DFT results

According to r²SCAN, a (100)-oriented surface of tetragonal Bi1 La2 N1 [P4/nmm] (t_film = 7.2 Å) has a surface energy σ of 0.9 J/m².

Measurements on bulk GaAs0.4P0.6 (alloy, F-43m) find a band gap of 2.1 eV (300 K). According to HISS, the (100) surface of Ga5P3As2 [Imm2] (5.9 Å film) has a calculated bandgap of 1.2 eV.

According to PBEsol, the (110) surface of FrTlCl3 [Fm-3m] (11.7 Å film) has an ionisation energy of 5.9 eV.

According to PET-OMat-S (machine-learned potential), a (010)-oriented surface of monoclinic Co4 Ga3 Hf2 [C2/m] (t_film = 4.3 Å) has a surface energy σ of 1.4 J/m².